[r²SCAN] BiIn2Pt4Ti4Sb (space group No. 82): a-axis lattice constant = 6.221 angstrom, c-axis lattice parameter = 12.49 angstrom, density = 10.53 g cm⁻³, avg. NN distance rNN = 2.659 angstrom, shortest bond length from Sb to its first coordination sphere = 2.659 angstrom, d_max from Sb to its first coordination shell = 2.659 angstrom
[r²SCAN] PtNb (space group No. 123): a-axis lattice constant = 2.803 angstrom, c-axis lattice parameter = 4.111 angstrom, density = 14.81 g cm⁻³, avg. NN distance rNN = 2.803 angstrom, mean bond length at the Nb site for 12-fold coordination = 2.838 angstrom
[r²SCAN] Ga4CaBaO8 (space group No. 44), at a pressure of 5 GPa: a-axis lattice constant = 8.079 angstrom, b lattice parameter = 9.067 angstrom, c-axis lattice parameter = 5.076 angstrom, density = 5.218 g cm⁻³, avg. NN distance rNN = 1.928 angstrom, shortest bond length from Ba to its first coordination sphere = 2.715 angstrom; vs measured: Ga4CaBaO8 (Imm2): a = 8.254, b = 9.208, c = 5.161 Å (293 K, diffraction, on the paper's own axes)
[HSE06] ordered Cd0.2Zn0.8Se (space group No. 160), -1.5% isotropic strain within the (0001) plane: a-axis lattice constant = 4.025 angstrom, c-axis lattice parameter = 50.84 angstrom, density = 5.370 g cm⁻³, avg. NN distance rNN = 2.475 angstrom, shortest bond length from Cd to its first coordination sphere = 2.587 angstrom, d_max from Cd to its first coordination shell = 2.639 angstrom